HfMnFe6Al4 [#12]
functional: DFT (PBEsol)
remark: doubtful
DOS near EF (about ±0.4 eV): 1.193 states/eV per atom
max. atomic spin moment ms: 2.168 Bohr magnetons

In4Al2PAs5 [#156]
functional: PBEsol+D3(BJ)
formation energy: -0.19 eV atom⁻¹

L12 ZrAl3, at p = 6 GPa
functional: SevenNet-0 (machine-learned potential)
V/N: 16.4 Å^3/atom
measured: ZrAl3 (I4/mmm) at ambient pressure: volume 17.34 Å³/atom (diffraction)

MnPd2Pt [#123]
functional: MACE-MPA-0 (machine-learned potential)
remark: without LO-TO splitting
highest-frequency Γ mode without LO–TO splitting: 193 cm^-1

MoRu2Ni [#123]
functional: MACE-MPA-0 (machine-learned potential)
formation energy: 0.00 eV atom⁻¹

TaVAu10 [#44]
functional: DFT (PBEsol)
remark: not the ground state
crystallographic density Dx: 18.23 g/cm³
mean nearest-neighbour (NN) spacing: 2.787 Å
length of lattice vector a: 8.516 Å
b: 9.574 Å
c: 4.918 Å
average nearest-neighbor distance around Ta (CN = 12): 2.858 Å

CdWN2 [#194]
functional: DFT (LDA)
DOS near EF (about ±0.2 eV): 0.129 states/eV per atom

HfZrPtN [#187]
functional: BLYP
DOS near EF (about ±0.2 eV): 0.744 states/eV per atom

NaRa2O6Br [#225]
functional: r²SCAN+D3(BJ)
formation energy: -1.57 eV atom⁻¹

CuHg2AlSe4 [#82], constrained to the CuHg2AlS4 lattice
functional: optB88-vdW
calculated energy gap: 0.26 eV

Ba2In3Si [#38]
functional: vdW-DF2
V/N: 37.1 Å^3/atom

Sc3AgAl3Ge2 [#189]
functional: hybrid DFT (HSE06)
calculated energy gap: 0.00 eV